Computed values

Calculations on wurtsalt ZnZrN2 (No. 156) with DFT-r2SCAN yield a lattice constant a of 3.279 Å, a length of lattice vector c of 5.275 Å, a mass per unit volume of 6.242 g/cm³ and an average nearest-neighbour interatomic distance of 2.035 Å.

With DFT-r2SCAN, we obtain for Ca8Zn6AlCd (Cmmm) a lattice constant a of 7.407 Å, a lattice parameter b of 14.80 Å, a length of lattice vector c of 7.335 Å, a mass per unit volume of 3.521 g/cm³ and an average nearest-neighbour interatomic distance of 3.171 Å.

With DFT-r2SCAN, we obtain for V4O9 (vanadium oxide) (No. 62) a lattice constant a of 17.47 Å, a lattice parameter b of 3.620 Å, a length of lattice vector c of 9.516 Å, a mass per unit volume of 3.837 g/cm³, an average nearest-neighbour interatomic distance of 1.734 Å and a minimum first-shell distance around O of 1.640 Å. Experimentally, V4O9 (Pnma) has a = 17.926, b = 3.631, c = 9.396 Å (diffraction, on the paper's own axes) and a density of 3.77 g/cm³ (orthorhombic, X-ray density).

With DFT-r2SCAN, we obtain for Li2CuSbS4 (No. 7) (+1% biaxial strain in the (001) plane) a lattice constant a of 6.437 Å, a lattice parameter b of 6.759 Å, a length of lattice vector c of 10.09 Å, a mass per unit volume of 3.205 g/cm³, an average nearest-neighbour interatomic distance of 2.343 Å and a minimum first-shell distance around S of 2.288 Å.

With DFT-HSE06, we obtain for LiLuS2 (R-3m) (-1.5% biaxial strain in the (0001) plane) a lattice constant a of 3.769 Å, a length of lattice vector c of 18.56 Å, a mass per unit volume of 5.369 g/cm³, an average nearest-neighbour interatomic distance of 2.667 Å, a minimum first-shell distance around Lu of 2.665 Å and a maximum distance from Lu to its first-shell neighbors of 2.665 Å. Measurements on unstrained LiLuS2 (R-3m) find a = 3.813, c = 18.41 Å.

Calculations on Fe2CoMn3Ni2 (R3m) with DFT-PBEsol (remark: doubtful) yield a lattice constant a of 2.436 Å, a length of lattice vector c of 48.01 Å, a mass per unit volume of 9.145 g/cm³ and an average nearest-neighbour interatomic distance of 2.415 Å.

Calculations on intermetallic Ni3PdSn3 (No. 8) with DFT-PBEsol yield a lattice constant a of 11.88 Å, a lattice parameter b of 4.058 Å, a length of lattice vector c of 5.039 Å, a mass per unit volume of 9.302 g/cm³, an average nearest-neighbour interatomic distance of 2.510 Å and a conventional unit-cell parameter β of 110.2 °.

With DFT-r2SCAN, we obtain for Ti3Te4 (R-3) (+1% biaxial strain in the (0001) plane) a lattice constant a of 10.88 Å, a length of lattice vector c of 11.89 Å, a mass per unit volume of 5.346 g/cm³, an average nearest-neighbour interatomic distance of 2.713 Å, a minimum first-shell distance around Te of 2.709 Å and a maximum distance from Te to its first-shell neighbors of 2.885 Å.

Calculations on C5FeS5 (No. 15) with r2SCAN+rVV10 yield a lattice constant a of 13.32 Å, a lattice parameter b of 7.454 Å, a length of lattice vector c of 10.70 Å, a mass per unit volume of 1.857 g/cm³, an average nearest-neighbour interatomic distance of 1.564 Å and a conventional unit-cell parameter β of 111.5 °.

Calculations on Zr6IrSe2 (P-62m) with DFT-r2SCAN yield a lattice constant a of 7.562 Å, a length of lattice vector c of 3.645 Å, a mass per unit volume of 8.256 g/cm³ and an average nearest-neighbour interatomic distance of 2.788 Å.

Calculations on Pb5Si4C3 (No. 6) (at 1 GPa) with DFT-r2SCAN yield a lattice constant a of 7.291 Å, a lattice parameter b of 3.909 Å, a length of lattice vector c of 9.574 Å, a mass per unit volume of 7.212 g/cm³, an average nearest-neighbour interatomic distance of 2.097 Å and a minimum first-shell distance around C of 1.354 Å.

Calculations on intermetallic Zr8Co3Cu (No. 21) (-0.5% biaxial strain in the (010) plane) with DFT-r2SCAN yield a lattice constant a of 5.374 Å, a lattice parameter b of 9.159 Å, a length of lattice vector c of 8.945 Å, a mass per unit volume of 7.317 g/cm³, an average nearest-neighbour interatomic distance of 2.692 Å and a minimum first-shell distance around Zr of 2.650 Å.

Calculations on SrCaSnO4 (strontium calcium tin oxide) (No. 63) with DFT-HSE06 yield a lattice constant a of 5.704 Å, a lattice parameter b of 12.30 Å, a length of lattice vector c of 5.705 Å, a mass per unit volume of 5.150 g/cm³ and an average nearest-neighbour interatomic distance of 2.104 Å.

Calculations on Cu2ZnGeS2Se2 (No. 42) with DFT-r2SCAN yield a lattice constant a of 7.621 Å, a lattice parameter b of 7.725 Å, a length of lattice vector c of 10.92 Å, a mass per unit volume of 5.033 g/cm³ and an average nearest-neighbour interatomic distance of 2.312 Å.

Calculations on SnGa4S7 (tin gallium sulfide) (No. 7) (-1% biaxial strain in the (001) plane) with DFT-r2SCAN yield a lattice constant a of 7.230 Å, a lattice parameter b of 6.345 Å, a length of lattice vector c of 12.54 Å, a mass per unit volume of 3.738 g/cm³, an average nearest-neighbour interatomic distance of 2.289 Å and a minimum first-shell distance around Ga of 2.222 Å. As measured, SnGa4S7 (Pc) has a = 7.269, b = 6.361, c = 12.408 Å (293 K, X-ray diffraction, on the paper's own axes). As measured, unstrained SnGa4S7 (monoclinic, Pc) has a density of 3.757 g/cm³ (calculated from X-ray cell).

With DFT-r2SCAN, we obtain for Zr3Sb (I-4) a lattice constant a of 11.40 Å, a length of lattice vector c of 5.713 Å, a mass per unit volume of 7.070 g/cm³ and an average nearest-neighbour interatomic distance of 2.918 Å. Measurements on it find a = 11.335, c = 5.683 Å (polycrystal, powder X-ray diffraction).

With DFT-r2SCAN, we obtain for intermetallic CoPtCu5 (No. 160) (+2.4% biaxial strain in the (0001) plane) a lattice constant a of 2.653 Å, a length of lattice vector c of 43.22 Å, a mass per unit volume of 10.81 g/cm³, an average nearest-neighbour interatomic distance of 2.535 Å, a minimum first-shell distance around Co of 2.536 Å and a maximum distance from Co to its first-shell neighbors of 2.653 Å.

With DFT-PBEsol, we obtain for U2TlSe6 (Immm) (+3.6% biaxial strain in the (001) plane) a lattice constant a of 4.045 Å, a lattice parameter b of 5.683 Å, a length of lattice vector c of 20.67 Å, a mass per unit volume of 8.067 g/cm³, an average nearest-neighbour interatomic distance of 2.878 Å and a minimum first-shell distance around U of 2.841 Å. Measurements on U2TlSe6 (Immm) find a = 4.039, b = 5.552, c = 21.646 Å (single crystal, 100 K, single-crystal XRD, on the paper's own axes).

With DFT-r2SCAN, we obtain for intermetallic Zr3W2 (No. 139) (-1.6% uniaxial strain along [001]) a lattice constant a of 3.405 Å, a length of lattice vector c of 17.00 Å, a mass per unit volume of 10.81 g/cm³, an average nearest-neighbour interatomic distance of 2.853 Å, a minimum first-shell distance around W of 2.827 Å and a maximum distance from W to its first-shell neighbors of 2.956 Å.

With DFT-r2SCAN, we obtain for Mo2GaC MAX phase a lattice constant a of 3.063 Å, a length of lattice vector c of 13.07 Å, a mass per unit volume of 8.556 g/cm³, an average nearest-neighbour interatomic distance of 2.275 Å and a shortest Mo–X distance (X any atom) of 2.116 Å. In the lab, it shows a = 3.01, c = 13.18 Å (MAX phase) and a density of 8.79 g/cm³ (theoretical density from lattice parameters).

Calculations on intermetallic Ti6PdSn (No. 143) with DFT-r2SCAN yield a lattice constant a of 7.269 Å, a length of lattice vector c of 8.866 Å, a mass per unit volume of 6.290 g/cm³ and an average nearest-neighbour interatomic distance of 2.619 Å.

With r2SCAN+D3(BJ), we obtain for Sn4SSe6Te (No. 156) (+4.5% uniaxial strain along [11-20]) a lattice constant a of 3.841 Å, a length of lattice vector c of 24.69 Å, a mass per unit volume of 5.679 g/cm³, an average nearest-neighbour interatomic distance of 2.688 Å, a minimum first-shell distance around S of 2.580 Å and a maximum distance from S to its first-shell neighbors of 2.680 Å.

Calculations on intermetallic Ti5CrMn6 (No. 71) (at 2.5 GPa) with DFT-r2SCAN yield a lattice constant a of 4.136 Å, a lattice parameter b of 5.847 Å, a length of lattice vector c of 12.36 Å, a mass per unit volume of 6.898 g/cm³, an average nearest-neighbour interatomic distance of 2.485 Å and a minimum first-shell distance around Mn of 2.455 Å.

Calculations on CsB3S5 (No. 1) (-3% uniaxial strain along [100]) with DFT-HSE06 yield a lattice constant a of 5.324 Å, a lattice parameter b of 6.069 Å, a length of lattice vector c of 7.259 Å, a mass per unit volume of 2.519 g/cm³, an average nearest-neighbour interatomic distance of 2.003 Å and a minimum first-shell distance around Cs of 3.558 Å.

With DFT-r2SCAN, we obtain for Ba3Ti2O7 (barium titanium oxide) (No. 44) (-1% biaxial strain in the (010) plane) a lattice constant a of 3.961 Å, a lattice parameter b of 21.47 Å, a length of lattice vector c of 3.999 Å, a mass per unit volume of 6.053 g/cm³, an average nearest-neighbour interatomic distance of 2.162 Å and a minimum first-shell distance around Ba of 2.751 Å.

With DFT-PBEsol, we obtain for Cu2SiSe3 (Cc) a lattice constant a of 6.641 Å, a lattice parameter b of 11.64 Å, a length of lattice vector c of 6.663 Å, a mass per unit volume of 5.336 g/cm³, an average nearest-neighbour interatomic distance of 2.322 Å and a conventional unit-cell parameter β of 108.7 °. As measured, it has a = 6.669, b = 11.797, c = 6.633 Å (single crystal, single-crystal X-ray diffraction, on the paper's own axes) and a density of 5.15 g/cm³ (β, monoclinic).

With DFT-r2SCAN, we obtain for TaMoN2 (tantalum molybdenum nitride) (No. 25) (Pmm2 order with 50% unlike pairs) a lattice constant a of 2.862 Å, a lattice parameter b of 2.904 Å, a length of lattice vector c of 15.06 Å, a mass per unit volume of 12.13 g/cm³ and an average nearest-neighbour interatomic distance of 2.193 Å.

With DFT-r2SCAN, we obtain for Rh a lattice constant a of 3.805 Å, a mass per unit volume of 12.41 g/cm³, an average nearest-neighbour interatomic distance of 2.690 Å and a shortest Rh–X distance (X any atom) of 2.690 Å. Experimentally, it has a = 3.796 Å (fcc, 293 K) and a density of 12.4 g/cm³ (fcc, 293 K).

With DFT-r2SCAN, we obtain for Zr8SiC3 (No. 166) (at 4 GPa) a lattice constant a of 6.672 Å, a length of lattice vector c of 17.10 Å, a mass per unit volume of 6.001 g/cm³, an average nearest-neighbour interatomic distance of 2.310 Å, a minimum first-shell distance around Zr of 2.283 Å and a maximum distance from Zr to its first-shell neighbors of 2.515 Å.

With r2SCAN+D3(BJ), we obtain for C6H8N2O2 (No. 14) a lattice constant a of 3.961 Å, a lattice parameter b of 8.890 Å, a length of lattice vector c of 8.812 Å, a mass per unit volume of 1.532 g/cm³, an average nearest-neighbour interatomic distance of 1.163 Å and a conventional unit-cell parameter β of 101.8 °. When it is measured, a = 3.997, b = 8.918, c = 8.925 Å (single crystal, 173 K, single-crystal X-ray diffraction, on the paper's own axes).

With DFT-HSE06, we obtain for Ba2HfZrF12 (barium hafnium zirconium fluoride) (No. 21) (+1% biaxial strain in the (100) plane) a lattice constant a of 7.595 Å, a lattice parameter b of 11.48 Å, a length of lattice vector c of 5.591 Å, a mass per unit volume of 5.261 g/cm³, an average nearest-neighbour interatomic distance of 2.153 Å and a minimum first-shell distance around Zr of 2.040 Å.

Calculations on intermetallic Pt3Ni4Cu (No. 139) (at 15 GPa) with DFT-PBEsol yield a lattice constant a of 3.680 Å, a length of lattice vector c of 13.82 Å, a mass per unit volume of 15.68 g/cm³ and an average nearest-neighbour interatomic distance of 2.508 Å.